DFT results

hybrid DFT (HSE06) predicts that ordered CdS$_{0.4}$Se$_{0.2}$Te$_{0.4}$ (Cm) has a cell volume per atom of 29.8 A^3/atom.
DFT (r2SCAN) predicts that MgCN$_2$ (I$\bar{4}$2d) has a cell volume per atom of 13.8 A^3/atom.
SevenNet-l3i5 (machine-learned potential) predicts that VNbO$_4$ (C2/m) has a cell volume per atom of 13.4 A^3/atom.
DFT (PBEsol) predicts that MgCd3TeSe3 (P1) has a cell volume per atom of 29.2 A^3/atom.
DFT (r2SCAN) gives CaMnRuSi$_2$ (I$\bar{4}$m2) a cell volume per atom of 16.7 A^3/atom.
DFT (r2SCAN) predicts that Pb$_3$SeTe$_2$ (Pmmn) has a cell volume per atom of 33.1 A^3/atom.
MACE-MPA-0 (machine-learned potential) predicts that laurionite-type SrHOI has a cell volume per atom of 23.7 A^3/atom.
r²SCAN+D3(BJ) gives ordered GaGeTe$_{0.75}$S$_{0.25}$ (Pm) a cell volume per atom of 26.4 A^3/atom.
rVV10 predicts that RuI3 (P-31m) has a cell volume per atom of 32.9 A^3/atom.
HISS predicts that AuAlS$_2$ (C2/m) has a cell volume per atom of 19.2 A^3/atom.
DFT (r2SCAN) predicts that SrCuSi$_2$ (P2$_1$/m) (remark: doubtful: this method may have relaxed the cell to another structure than the given one) has a cell volume per atom of 19.2 A^3/atom.
rev-vdW-DF2 gives ZrOTe (Cmc2$_1$) a cell volume per atom of 19.7 A^3/atom.
DFT (PBEsol) predicts that ordered In$_{0.8}$Al$_{0.2}$P (I$\bar{4}$m2) has a cell volume per atom of 24.3 A^3/atom.
DFT (r2SCAN) predicts that RuNiPt$_4$ (Amm2) has a cell volume per atom of 14.6 A^3/atom.
hybrid DFT (HSE06) gives ordered Sr$_2$Au$_3$Al$_{0.5}$Ga$_{0.5}$ (Fmm2) a cell volume per atom of 25.8 A^3/atom.
r²SCAN+rVV10 gives CsCoF$_3$ (P6$_3$/mmc) a cell volume per atom of 17.4 A^3/atom. When CsCoF3 (R-3m) is measured, the volume is 16.69 Å³/atom (diffraction).
PET-OMat-S (machine-learned potential) predicts that Si4CGe3 (I-42m) has a cell volume per atom of 18.3 A^3/atom.
DFT (PBEsol) gives CoCu$_3$ (P$\bar{6}$m2) a cell volume per atom of 11.1 A^3/atom.
DFT (PBEsol) gives Au$_4$Ag$_5$ (I4/mmm) a cell volume per atom of 16.8 A^3/atom.
r²SCAN+rVV10 predicts that Ge4Se3Te (P21/m) has a cell volume per atom of 24.9 A^3/atom.
PET-OMAD-S (machine-learned potential) predicts that PdAu$_{12}$In$_6$ (R$\bar{3}$) has a cell volume per atom of 18.7 A^3/atom.
PET-OMAD-S (machine-learned potential) predicts that ordered BaTe$_{0.75}$Se$_{0.25}$ (Im$\bar{3}$m) has a cell volume per atom of 35.0 A^3/atom.
DFT (r2SCAN) predicts that LiMg2Ni3H9 (P-3m1) has a cell volume per atom of 7.0 A^3/atom.
r²SCAN+D3(BJ) gives AtBr$_2$Cl (Cmc2$_1$) (remark: doubtful: it relaxed to a cell whose proportions differ from the given one's by over 8%) a cell volume per atom of 34.2 A^3/atom.
DFT (PBEsol) gives TiWO$_4$ (Pnc2) a cell volume per atom of 10.7 A^3/atom.
PET-OMat-S+D3(BJ) (machine-learned potential) predicts that 2H-InAs has a cell volume per atom of 28.6 A^3/atom. When InAs (F-43m) is measured, the volume is 27.79 Å³/atom (diffraction).
rSCAN gives Sc$_2$PN (P4/mmm) a cell volume per atom of 15.2 A^3/atom.
BEEF-vdW predicts that YNi$_4$SnAl$_2$ (C2/m) has a cell volume per atom of 15.9 A^3/atom.
PET-MAD-S 1.6 (machine-learned potential) gives Ca$_4$Mg$_3$ (R$\bar{3}$) a cell volume per atom of 33.3 A^3/atom.
DFT (r2SCAN) gives K$_3$ScH$_2$F$_4$ (C2/m) a cell volume per atom of 17.7 A^3/atom.
DFT (r2SCAN) predicts that RhPd$_8$ (I4/mmm) has a cell volume per atom of 14.8 A^3/atom.
DFT (r2SCAN) predicts that Ag3TeS3F (R3m) has a cell volume per atom of 23.7 A^3/atom.